DFT results

With PBE+D3, we obtain for wurtzite ZnS in P63mc (at 5 GPa) an electron effective mass m* of 0.19 m_0. In experiments on ZnS (P63mc) at ambient pressure, the electron mass is 0.28 m_e (experimental value quoted from Madelung's 1992 compilation).
With r2SCAN meta-GGA, we obtain for Cu3LaAl2O6 in #12 (remark: doubtful) an electron effective mass m* of 0.95 m_0.
Calculations on ordered Sc0.25Al0.75N in #8 with DFT (PBEsol) yield an electron effective mass m* of 0.31 m_0.
With DFT (PBEsol), we obtain for TiPdSn in #216 (at the lattice parameters of HfPdSn) an electron effective mass m* of 0.92 m_0.
With r2SCAN meta-GGA, we obtain for PbTiO3 in #99 (at a pressure of 8 GPa) (remark: doubtful) an electron effective mass m* of 0.74 m_0.
With DFT (PBE), we obtain for YScGa2N4 in #99 (remark: doubtful) an electron effective mass m* of 0.27 m_0.
Calculations on sphalerite-type CdTe (biaxial ε∥ = +1.5%, (001) plane) with PW91 yield an electron effective mass m* of 0.06 m_0. In the lab, unstrained CdTe (F-43m) shows an electron mass of 0.096 m_e (298 K, density-of-states).
With rSCAN, we obtain for YAlN2 in #156 (biaxial ε∥ = -1%, (0001) plane) an electron effective mass m* of 0.27 m_0.
Calculations on CdPbSe2 in #115 with DFT (PBEsol) yield an electron effective mass m* of 0.29 m_0.
Calculations on calcite CaCO3 (uniaxially strained by +1.5% along [0001]) with DFT (PBEsol) (remark: doubtful) yield an electron effective mass m* of 1.81 m_0.
Calculations on c-BN (uniaxially strained by +1.2% along [110]) with DFT (PBEsol) yield an electron effective mass m* of 0.38 m_0.
Calculations on CsNaS in #129 (at a pressure of 1.5 GPa) with r2SCAN meta-GGA yield an electron effective mass m* of 0.61 m_0.
With WC, we obtain for beta-cristobalite SiO2 in #122 (uniaxially strained by -1% along [001]) an electron effective mass m* of 0.56 m_0. In the lab, SiO2 (amorphous) shows an electron mass of 0.5 m_e (film, tunnelling effective mass, thermally grown thin oxide, Fowler-Nordheim tunnelling).
Calculations on defect chalcopyrite HgGa2Te4 with DFT (PBEsol) yield an electron effective mass m* of 0.08 m_0.
Calculations on zinc-blende BP in #216 (biaxial ε∥ = +1.5%, (110) plane) with GFN1-xTB (tight binding) yield an electron effective mass m* of 0.53 m_0. In experiments on unstrained BP (zincblende, F-43m), the electron mass is 0.67 m_e (300 K).
Calculations on cubic Li3Sb with LDA (VWN) yield an electron effective mass m* of 0.37 m_0.
With revPBE, we obtain for Li4SeS in R-3m (1 + 1 superlattice) an electron effective mass m* of 0.39 m_0.
With DFT-LDA, we obtain for ordered Sc0.5Al0.5N in #166 (biaxial ε∥ = -1.6%, (0001) plane) an electron effective mass m* of 0.35 m_0.
With GLLB-SC, we obtain for CaAlSiH in P3m1 (-3% biaxial strain in the (0001) plane, other dimensions held) an electron effective mass m* of 0.37 m_0.
With optB88-vdW, we obtain for Cu3TaS4 in #121 an electron effective mass m* of 0.49 m_0.
Calculations on smithsonite (ZnCO3) in R-3c with DFT (PBEsol) yield an electron effective mass m* of 0.67 m_0.
Calculations on α-Li2O (+2% biaxial strain parallel to (001), zero out-of-plane strain) with DFT (PBEsol) yield an electron effective mass m* of 0.52 m_0.
Calculations on NaI in Fm-3m (at 1.5 GPa) with r2SCAN meta-GGA yield an electron effective mass m* of 0.28 m_0.
Calculations on Cs2SnBr2Cl4 in #139 with DFT (PBEsol) yield an electron effective mass m* of 0.47 m_0.